HSE06@PBE gives ordered Sn0.5Ge2.5N4 [R-3m, #166] (at 8 GPa) a calculated minimum direct energy gap of 3.120 eV.
WC predicts that Mg3ZnO4 [Pm-3m] has a calculated minimum direct energy gap of 3.373 eV.
HSE gives zinc blende SnC a calculated minimum direct energy gap of 1.465 eV.
WC predicts that ZrOTe [F-43m, #216] has a calculated minimum direct energy gap of 0.919 eV.
HSE06@PBE gives SiC [P3m1] (+1% uniaxial strain along [0001]) a calculated minimum direct energy gap of 3.930 eV. Experimentally, unstrained SiC (3C, F-43m) has a smallest direct gap of 6.0 eV (298 K).
GGA-PBEsol gives SrPbZr2O6 [Pmm2, #25] a calculated minimum direct energy gap of 3.457 eV.
HSE06@PBE predicts that Rb2GeS3 [C2/m, #12] (+4.5% biaxial strain in the (001) plane, other dimensions held) has a calculated minimum direct energy gap of 3.442 eV.
GW (G0W0@PBE) predicts that CaSe [Fm-3m, #225] has a calculated minimum direct energy gap of 4.594 eV. Measurements on CaSe (Fm-3m) find a smallest direct gap of 4.9 eV.